Experiment gives Fe (α (bcc), Im-3m) a mean surface energy of 2.2 J/m².
Task: estimate the GGA-PBE result for a (001)-oriented surface of α-iron (4.2 Å slab).
Answer: surface formation energy 2.51 J/m²

Task: estimate the PBE+D3 result for a neutral H interstitial in InGa3Al2N6 (P3m1) (36-atom cell) (remark: doubtful).
Answer: total spin magnetic moment of the cell 0.122 μB and maximum spin magnetic moment on a single atom 0.041 μB

Task: estimate the GGA-PBEsol result for a Zn_Cd center (site 1 of 6) in Cd6S5Se (Cm, No. 8) (on 1 of 18 sublattice sites).
Answer: substitution energy -0.29 eV

Q: What does GGA-PBEsol give for a (010)-oriented surface of W2MoGe2Si4 (C2/m, No. 12) (6.9 Å slab)?
A: The DOS near EF (about ±0.2 eV) is 0.715 states/eV per atom.

Q: What does GGA-PBE give for a (001)-oriented surface of La2SO6 (C2/c, No. 15) (8.1 Å slab)?
A: The surface formation energy is 0.67 J/m².

Experiment gives SnS2 (2H polytype, hexagonal layered, P-3m1) an electron affinity of 4.16 eV (single crystal, (001) face, 300 K, IPES and XPS secondary electron cut-off).
Q: What does GGA-PBE give for a (001)-oriented surface of tin disulfide (Fd-3m, No. 227) (5.2 Å slab)?
A: The CBM depth below vacuum is 4.55 eV.

Experimentally, CrTe (P63/mmc) has a = 3.98, c = 6.21 Å (NiAs type (B8)).
Task: estimate the GGA-PBEsol result for NiAs-type CrTe (P63/mmc).
Answer: lattice constant a 4.042 Å and unit-cell edge length c 5.949 Å

Task: estimate the r²SCAN result for Ti4AlSi3 (Pm, No. 6).
Answer: DOS near EF (about ±0.4 eV) 0.478 states/eV per atom

Q: What does GGA-PBEsol give for the (001) surface of ZrPtSi (Pnma) (7.5 Å film)?
A: The surface formation energy is 2.54 J/m².

Q: What does DFT-LDA give for Hf substituting for Ta (6-fold site) in Ta2VN3 (P-6) (8.33% Hf)?
A: The DOS near EF (about ±0.4 eV) is 0.198 states/eV per atom.

Q: What does PET-OMat-S (machine-learned potential) give for a two-dimensional (2D) nanosheet of In2AsBi (P4mm, No. 99) (1L) (remark: doubtful: it includes the strain energy of another functional's geometry)?
A: The ΔHf is 0.12 eV atom⁻¹.

Task: estimate the DFT-LDA result for a two-dimensional (2D) nanosheet of NiSBr (Pmmn, No. 59) (2 monolayers).
Answer: DOS near EF (about ±0.2 eV) 0.627 states/eV per atom

Q: What does GGA-PBE give for a (100)-oriented surface of ordered ZnS0.8Te0.2 (I-4m2, No. 119) (4.0 Å slab)?
A: The IP is 5.09 eV.

Q: What does GGA-PBE give for a (11-20)-oriented surface of ordered AlAs0.5Sb0.5 (P3m1, No. 156) (8.4 Å slab)?
A: The CBM depth below vacuum is 3.64 eV.

Q: What does GGA-PBEsol give for an Ag_Pt center in ZrPtGe (F-43m, No. 216) (on 1 of 8 sublattice sites) (remark: doubtful)?
A: The total spin magnetic moment of the cell is 0.265 μB and the maximum spin magnetic moment on a single atom is 0.013 μB.

Q: What does PBE+SOC give for S substituting for C (site 4 of 4) in TaMo2C3 (P-6m2) (16.7% S)?
A: The DOS near EF (about ±0.4 eV) is 0.207 states/eV per atom.

Task: estimate the LAK result for a neutral Y-on-Nb antisite in fergusonite YNbO4 (C2/c) (24-atom cell).
Answer: total spin magnetic moment of the cell 2 μB and maximum spin magnetic moment on a single atom 0.529 μB

Task: estimate the vdW-DF2 result for a (110)-oriented surface of PtNiSi2 (P4mm, No. 99) (6.9 Å slab).
Answer: DOS near EF (about ±0.2 eV) 0.275 states/eV per atom

Q: What does GGA-PBEsol give for a Mg_Sb center (site 4 of 4) in a sheet of Sb4AsTe4Br (25% Mg doping)?
A: The calculated largest eigenvalue gap in the neighborhood of the Fermi level is 0.702 eV and the calculated HOMO-LUMO energy gap ΔEHL is 0.000 eV.

Q: What does MACE-MPA-0 (machine-learned potential) give for OsPtO4 (Cmmm, No. 65) (remark: without LO-TO splitting)?
A: The highest Γ-point phonon frequency is 583 cm⁻¹.

Task: estimate the r²SCAN result for a W_Nb center in Nb3Ir (Pm-3n, No. 223) (on 1 of 24 sublattice sites).
Answer: DOS near EF (about ±0.4 eV) 0.682 states/eV per atom

Task: estimate the r²SCAN result for a (010)-oriented surface of calcium diantimonide (P21/m, No. 11) (4.3 Å slab).
Answer: surface formation energy 0.52 J/m²

Task: estimate the MACE-MPA-0 (machine-learned potential) result for a V_N^0 center in Ge2N2O (Cmc21, No. 36) (30-atom cell, chemical potentials of the pure elements).
Answer: E_f 1.80 eV

Task: estimate the GGA-PBEsol result for ordered HfTa0.5Nb0.5B4 (Pmmm, No. 47).
Answer: cell volume per atom 9.4 Å³ per atom